Calculated properties

1. ZrO2 (P42/nmc), nitrogen atom occupying an oxygen lattice site, 12.5% N: HSE06@PBE calculated E_LUMO − E_HOMO 2.059 eV, total spin moment per cell 1 μ_B, highest spin magnetic moment among all atomic sites 0.270 μ_B
2. hcp Ag (P63/mmc), (10-10)-oriented surface, 12.4 Å film: r²SCAN (remark: doubtful: it includes the strain energy of another functional's geometry) surface energy 0.93 J/m2; vs measured: Ag (Fm-3m): mean surface energy 1.14 J/m² (crystal-vapour)
3. L12 Au3Ni (Pm-3m), (111) surface, 11.5 Å film: GGA-PBE vacuum work function 5.18 eV
4. β-MoB (Cmcm), (001) surface, 6.1 Å film: DFT-LDA surface energy 4.09 J/m2
5. ordered Cs0.5K1.5PdCl4 (Fmmm): GGA-PBEsol (remark: doubtful) hole effective mass (harmonic mean over directions) 3.801 m₀
6. B2 CsBr: HSE06@PBE calculated band gap 5.75 eV; vs measured: band gap 7.3 eV
7. LuGaB4 (Cmmm): r²SCAN ρ_calc 7.866 g/cc, average nearest-neighbour interatomic distance 1.963 Å, cell parameter a 7.259 Å, lattice parameter b 9.240 Å, cell parameter along the c axis 3.625 Å, average bond length from Ga to its 11 closest atoms 2.399 Å
8. TaNbAsP (Imm2): SevenNet-l3i5 (machine-learned potential) volume 17.0 Å³ per atom